Simulation summary

crystal  space group  system  experimental value  method  remark  volume per atom [Å^3/atom]
γ-MoC  P-6m2  +1% uniaxial strain along [0001]  -  r2SCAN  -  10
BaSrHfTiO6  Pmmm  -  -  PBE  -  14
MgSnZn2O4  P-42m  -1.6% uniaxial strain along [001]  -  MACE-MPA-0+D3(BJ) (machine-learned potential)  -  14
Fe₅Ni  P6̄m2  -  -  MACE-MPA-0 (machine-learned potential)  not the ground state  12
MgZnSe2  P3m1  -  -  PET-MAD-S 1.6 (machine-learned potential)  -  25
In₅Ga₃P₃Sb₅  Pm  ε_biax = +1.2% in the (100) plane  -  PBEsol  -  29
rorisite (CaFCl)  P4/nmm  -  volume 17.23 Å³/atom (diffraction)  PW91  -  18
HfNb3O8  Immm  -0.8% biaxial strain in the (001) plane  -  MACE-MPA-0 (machine-learned potential)  -  12